Calculated properties

Ba2CaAu (R3m) was studied in DFT (r2SCAN), where its volume equals 47.9 Å³/atom.

Ca6SiGeN6 (R3) was studied in mBJ, where its electron effective mass equals 0.91 m_e.

Within hybrid DFT (HSE06), a Ti3C2O(010) slab (C2/m) (9.1 Å film) is found to have a density of states within about 0.2 eV of the Fermi level of 0.275 states/eV per atom.

Au3Cu2Ge (P4/mmm) was studied in HSE12+SOC, where its theoretical band gap equals 0.00 eV.

Within r2SCAN+D3(BJ), a nanosheet of ZrSe2 (P63mc) (4 layers) is found to have a theoretical smallest direct gap of 1.255 eV. Measurements on bulk ZrSe2 (P-3m1) find a smallest direct gap of 1.61 eV.

Ni_Al in Al2O3 (Pbcn) (1 in 16) was studied in mBEEF (remark: doubtful: it includes the strain energy of another functional's geometry), where its substitution energy equals 5.76 eV.

an Y3Ru2Au(110) slab (P4/mmm) (4.8 Å film) was studied in DFT (r2SCAN), where its theoretical band gap equals 0.00 eV.

Within DFT (PBEsol), In substituting for Fe (site 4 of 4) in Fe13Ge3 (Pm-3m) (1 in 26) is found to have a density of states within about 0.4 eV of the Fermi level of 0.853 states/eV per atom, a spin polarisation near the Fermi level of -10.90 %, a net spin moment of the cell of 50.09 μB and a largest spin moment on one atom of 2.488 μB.